[PET-MAD-S 1.6 (machine-learned potential)] Ba5RaAs3I3 (space group Cm): E_f = -1.82 eV/atom
[PBEsol] MgZn2S3 (space group P3m1): E_f = -1.00 eV/atom
[HSE06] Rb2AgBi (space group Cmcm): E_f = -0.38 eV/atom
[PBEsol] IrGa (space group Pnma): E_f = -0.29 eV/atom [experiment: IrGa (Pm-3m): formation enthalpy = -0.4488 eV/atom (298 K, direct synthesis calorimetry)]
[HSE06] CaMgPH (space group R-3m): E_f = -0.88 eV/atom
[SOGGA] Nb2ZrC3 (space group Immm): E_f = -0.74 eV/atom
[MACE-MPA-0 (machine-learned potential)] ScZrRuCu (space group P4mm): E_f = -0.44 eV/atom
[LDA] ordered Cd0.25Zn0.75O (space group P-4m2): E_f = -1.49 eV/atom
[PET-OMAD-S (machine-learned potential)] Ca3Se2Te (space group P-3m1): E_f = -1.91 eV/atom
[WC] Ca2MgNP (space group P4/mmm): E_f = -1.01 eV/atom
[MACE-MPA-0 (machine-learned potential)] AuCdAlTe3 (space group Cm): E_f = -0.36 eV/atom
[PBEsol] Hf2CSb (space group R-3m): E_f = -0.75 eV/atom
[MACE-MPA-0 (machine-learned potential)] ScGe2SbSeS4 (space group Cm): E_f = -0.63 eV/atom
[rVV10] RbVOBr3Cl (space group P1): E_f = -1.67 eV/atom
[SevenNet-0 (machine-learned potential)] TiTa2Al4 (space group I4/mmm): E_f = -0.19 eV/atom
[LDA] Hf3TaC2N2 (space group P4/mmm): E_f = -1.54 eV/atom
[PET-OMAD-S+D3(BJ) (machine-learned potential)] CdMg3ZnS2Te3 (space group Cm): E_f = -0.76 eV/atom
[PBEsol] Ba4LiZn3Ge4 (space group I-42m): E_f = -0.52 eV/atom
[r2SCAN] Rb2VCl3F (space group Immm) (remark: not the ground state): E_f = -2.29 eV/atom
[vdW-DF-cx] InGaB4N6 (space group Cm) (remark: doubtful: it includes the strain energy of another functional's geometry): E_f = -0.79 eV/atom
[PBEsol] Cu2Ni2AsP (space group P4mm): E_f = -0.22 eV/atom
[optB86b-vdW] Al4BP5 (space group R3m) (remark: doubtful: it includes the strain energy of another functional's geometry): E_f = -0.45 eV/atom
[rev-vdW-DF2] TaRuAl (space group Imma) (remark: doubtful: it includes the strain energy of another functional's geometry): E_f = -0.34 eV/atom
[mBEEF] Zr6AlN (space group R-3): E_f = -0.57 eV/atom